Calculations on C3NSc4 (Pm-3m, cubic) with GGA-PBE yield a mean atomic volume of 12.5 Å^3/atom. Calculations on LaCo2Ge (R-3m) with DFT-LDA yield a mean atomic volume of 16.8 Å^3/atom. Calculations on Al2Ga2O8Si (C2/m, monoclinic) with SevenNet-0 (machine-learned potential) yield a mean atomic volume of 10.2 Å^3/atom. With r²SCAN, we obtain for ilmenite-type magnesium titanate a mean atomic volume of 10.2 Å^3/atom. As measured, it has a volume of 10.25 Å³/atom (diffraction). With GGA-PBEsol, we obtain for ordered Ga0.8Al0.2As0.8Sb0.2 (Cm, monoclinic) a mean atomic volume of 23.8 Å^3/atom. With SevenNet-l3i5 (machine-learned potential), we obtain for K4Pb2P2BrCl (Immm) (remark: doubtful: it relaxed to a cell whose proportions differ from the given one's by over 8%) a mean atomic volume of 35.7 Å^3/atom. Calculations on Ba2ZrSnO6 (Fm-3m) with GGA-PBE yield a mean atomic volume of 14.8 Å^3/atom. Calculations on 3R-molybdenum disulfide with MACE-MPA-0+D3(BJ) (machine-learned potential) yield a mean atomic volume of 17.5 Å^3/atom. Experimentally, it has a volume of 17.73 Å³/atom (diffraction). Calculations on ordered Ge0.5Si0.5O2 (P21, monoclinic) with GGA-PBEsol yield a mean atomic volume of 14.6 Å^3/atom. Calculations on Ca3NSb (Pm-3m, cubic) with WC yield a mean atomic volume of 22.3 Å^3/atom. Measurements on it find a volume of 22.87 Å³/atom (diffraction). Calculations on zirconium silicon sulfide (P4/nmm, tetragonal) with GGA-PBE yield a mean atomic volume of 17.1 Å^3/atom. In the lab, it shows a volume of 16.95 Å³/atom (diffraction). Calculations on marcasite-type iron diselenide with GGA-PBE (remark: doubtful) yield a mean atomic volume of 16.7 Å^3/atom. When it is measured, the volume is 16.58 Å³/atom (diffraction). Calculations on Sn2V (Fddd, orthorhombic) with GGA-PBE yield a mean atomic volume of 20.5 Å^3/atom. In the lab, it shows a volume of 20.24 Å³/atom (diffraction). With DFT-LDA, we obtain for GeSb2SeTe3 (R3m, rhombohedral) a mean atomic volume of 28.9 Å^3/atom. Calculations on SrRuO3 (Pnma) with GGA-PBE yield a mean atomic volume of 12.5 Å^3/atom. Measurements on SrRuO3 (Pnma) find a volume of 12.08 Å³/atom (diffraction). Calculations on eta-AuSn4 (Ccce, orthorhombic) with revPBE yield a mean atomic volume of 27.3 Å^3/atom. When AuSn4 (Aea2) is measured, the volume is 24.84 Å³/atom (diffraction).